Computed values

rhombohedral sodium ferrite(11-20) slab (R-3m, #166), t_film = 7.1 Å
functional: r2SCAN
electronic DOS in a window of about ±0.2 eV centered on the Fermi energy: 0.288 states/eV per atom
electron spin polarization in an energy window around E_F: 92.59 %
maximum spin magnetic moment on a single atom: 3.667 μ_B

NiAl3 (Pnma), (010) surface, 3.7 Å film
functional: PBE
electronic DOS in a window of about ±0.2 eV centered on the Fermi energy: 0.842 states/eV per atom

orthorhombic Ni2SiGe(010) slab (Pmc2_1, #26), t_film = 11.3 Å
functional: PBEsol
electronic DOS in a window of about ±0.2 eV centered on the Fermi energy: 0.483 states/eV per atom

tetragonal MnCuAs (P4/nmm, #129)
functional: PBEsol
remark: not the ground state
electronic DOS in a window of about ±0.2 eV centered on the Fermi energy: 0.664 states/eV per atom
electron spin polarization in an energy window around E_F: -19.94 %
maximum spin magnetic moment on a single atom: 2.923 μ_B
measured: MnCuAs (tetragonal Cu2Sb type, P4/nmm): ordered moment 3.6 μB (film, for Mn, 300 K, neutron diffraction)

Ti2BC, (100) film, thickness ≈ 9 Å, indices referred to the ordered cell, Hf substituted for the outermost Ti
functional: PBEsol
electronic DOS in a window of about ±0.2 eV centered on the Fermi energy: 0.376 states/eV per atom

monoclinic PtZrSe2Te2 (Pm, #6)
functional: LDA
electronic DOS in a window of about ±0.2 eV centered on the Fermi energy: 0.164 states/eV per atom

tetragonal dinickel boride(101) slab (I4/mcm, #140), t_film = 4.8 Å
functional: PBE
remark: doubtful
electronic DOS in a window of about ±0.2 eV centered on the Fermi energy: 0.538 states/eV per atom

NaTl-type CdLi(111) slab, t_film = 15.3 Å
functional: BLYP
electronic DOS in a window of about ±0.2 eV centered on the Fermi energy: 0.471 states/eV per atom

TiN, (11-20) film, about 7 Å thick, with Cr for the outermost Ti
functional: PBEsol
electronic DOS in a window of about ±0.2 eV centered on the Fermi energy: 0.483 states/eV per atom
electron spin polarization in an energy window around E_F: 11.16 %

rhombohedral MoTiNH(11-20) slab (R3m, #160), t_film = 5.9 Å
functional: PBE
electronic DOS in a window of about ±0.2 eV centered on the Fermi energy: 0.709 states/eV per atom

hexagonal Hf3As2S3 (P-62m, #189)
functional: PBE
electronic DOS in a window of about ±0.2 eV centered on the Fermi energy: 0.153 states/eV per atom

orthorhombic AlCuTa2(110) slab (Pmmm, #47), t_film = 9.3 Å
functional: LDA (VWN)
electronic DOS in a window of about ±0.2 eV centered on the Fermi energy: 0.828 states/eV per atom